Simulation summary

| crystal | symmetry | case | functional | remark | result | observed |
|---|---|---|---|---|---|---|
| CsCaH3 (cesium calcium hydride) | Pm-3m, no. 221 | (111) biaxial strain, ε = +1% | r²SCAN+D4 | - | calculated smallest direct gap 3.628 eV | - |
| sinoite (disilicon dinitride oxide) | - | (010) biaxial strain, ε = +1.2% | MACE-MPA-0 (machine-learned potential) | - | strain energy 3.755 meV per atom; average in-plane stress (tensile positive) 4.115 GPa | - |
| layered lithium niobite | - | biaxially strained by +3% in the (0001) plane, cell otherwise fixed | GGA-PBEsol | - | hole effective mass (harmonic mean over directions) 0.575 mₑ; strain energy 27.03 meV per atom; average in-plane stress (tensile positive) 15.00 GPa | - |
| V3NiO4F4 | Ama2, no. 40 | - | PBE+U | - | atomic volume 11 Å3/atom | - |
| GaTaCGe | P3m1, no. 156 | - | SevenNet-0 (machine-learned potential) | doubtful: it relaxed to a cell whose proportions differ from the given one's by over 8% | atomic volume 17 Å3/atom | - |
| Co3TlN | Pm-3m | no spin | GGA-PBE | - | E − E(FM start) 68.69 meV per Co atom | - |
| VCoB2 | I-4m2, no. 119 | - | PET-MAD-S 1.6 (machine-learned potential) | - | atomic volume 8 Å3/atom | - |
| Pd3Cu | Pmmm, no. 47 | - | GGA-PBEsol | - | lowest q = 0 optical phonon frequency ν_opt (minus sign if imaginary) 91.15 cm⁻¹ | - |
| MgHf2O5 | Cmcm, no. 63 | (010) biaxial strain, ε = -0.5% | SevenNet-0 (machine-learned potential) | - | strain energy 0.518 meV per atom; average in-plane stress (tensile positive) -1.236 GPa | - |
| SrZn5 | P6/mmm, no. 191 | lattice parameters set to CaZn5 values | GGA-PBEsol | - | mean nearest-neighbor separation 2.655 angstrom; mean distance d_avg of the 18 nearest atoms from the Sr site 3.260 angstrom | - |
| TaNb3As2Sb2 | Pmm2 | - | PET-OMat-S (machine-learned potential) | - | modulus of rigidity (Hill average) 70.23 GPa; VRH-averaged elastic modulus E 181.1 GPa; Poisson's ratio (Hill) 0.289; polycrystalline longitudinal sound velocity 5.136 km s⁻¹; shear sound speed (polycrystalline) 2.797 km s⁻¹; Debye temperature derived from elastic moduli 343.8 K | - |
| Tl3Al | P-6m2, no. 187 | - | r2SCAN meta-GGA | - | atomic volume 27 Å3/atom | - |
| ScTa2Fe | P4/mmm, no. 123 | - | SevenNet-l3i5 (machine-learned potential) | - | lowest q = 0 optical phonon frequency ν_opt (minus sign if imaginary) 42.29 cm⁻¹ | - |
| Er3Ni6Ga2 | Im-3m, no. 229 | - | GGA-PBE | - | formation energy per atom -0.6 eV atom⁻¹ | - |
| MgSiO3 (magnesium metasilicate) | Pmn21, no. 31 | at 2 GPa | HSE06 hybrid DFT | - | calculated smallest direct gap 5.283 eV | MgSiO3 (enstatite, Pbca) at ambient pressure: band gap = 8.8 eV (300 K, normal-incidence specular reflectance) |
| Mn2HfTiO6 | R3 | -0.5% biaxial strain in the (0001) plane | GGA-PBEsol | - | maximum local spin moment 4.467 μ_B | - |
| WN2 | P63/mmc | - | PBE0 | - | calculated smallest direct gap 2.855 eV | - |
| Cr6Ru4Ni2B | Fd-3m, no. 227 | - | GGA-PBE | - | net magnetic moment μ 0.0 μB/atom | - |
| ordered Al0.75In0.25P | Amm2, no. 38 | uniaxial [100] strain of +2.25%, laterally clamped | PET-OMat-S (machine-learned potential) | - | strain energy 4.671 meV per atom; applied uniaxial stress (σ > 0 for tension) 2.946 GPa | - |
| Ge2As2Te5 | P-3m1, no. 164 | (0001) biaxial strain, ε = -1.2% | GGA-PBE | - | calculated smallest direct gap 0.406 eV | - |
| AlAg | P4/nmm, no. 129 | - | GGA-PBE | doubtful: it includes the strain energy of another functional's geometry | formation energy per atom -0.1 eV atom⁻¹ | - |
| B2 MgAg | Pm-3m | - | PW91 | - | bulk modulus K 65 GPa | bulk modulus = 65.5 GPa (beta', single crystal, 300 K, from single-crystal elastic constants) |
| KPb2 | Fd-3m | - | TPSS | - | formation energy per atom -0.1 eV atom⁻¹ | - |
| AlBAs2 | R3m, no. 160 | - | MACE-MPA-0 (machine-learned potential) | without LO-TO splitting | ω_max(Γ) 412 cm⁻¹ | - |
| WGeSi | Cm, no. 8 | uniaxial strain ∥ [100]: +2.4% | GGA-PBEsol | - | a 12.50 angstrom; cell parameter along the b axis 4.592 angstrom; length of lattice vector c 4.603 angstrom; crystallographic density Dx 10.94 g/cm3; mean nearest-neighbor separation 2.629 angstrom; distance from germanium to the closest atom in its first coordination shell 2.641 angstrom | - |
| ordered In0.5Al0.5P | P-4m2, no. 115 | uniaxial strain ∥ [110]: -1% | GW (G0W0@PBE) | - | calculated band-gap energy 2.2 eV | In0.5Al0.5P (zincblende random alloy, F-43m): smallest direct gap = 2.6 eV (film, low-temperature optical absorption) |
| Mg2Cd2SeTe3 | Amm2, no. 38 | uniaxial strain ∥ [001]: +1% | GGA-PBE | - | longest Cd–neighbour distance in the first coordination sphere 2.859 angstrom; mean lateral strain ε_lat -0.382 % | - |
| In2ScAlO6 | Cm, no. 8 | - | GGA-PBE | doubtful | hole effective mass (harmonic mean over directions) 3.422 mₑ | - |
| EuZrO2Cl2 | P4mm, no. 99 | - | MACE-MPA-0 (machine-learned potential) | - | lowest q = 0 optical phonon frequency ν_opt (minus sign if imaginary) -91.41 cm⁻¹ | - |
| Sb3InS3Se3 | R3m, no. 160 | - | r²SCAN+D4 | - | calculated band-gap energy 0.4 eV | - |
| GeSi2 | C2/m, no. 12 | (001) biaxial strain, ε = -3% | HSE06 hybrid DFT | - | calculated band-gap energy 0.8 eV | - |
| In (indium) | Pm-3m, no. 221 | - | SCAN | - | D(E) averaged from about 0.2 eV below to about 0.2 eV above EF 0.502 states/eV per atom | - |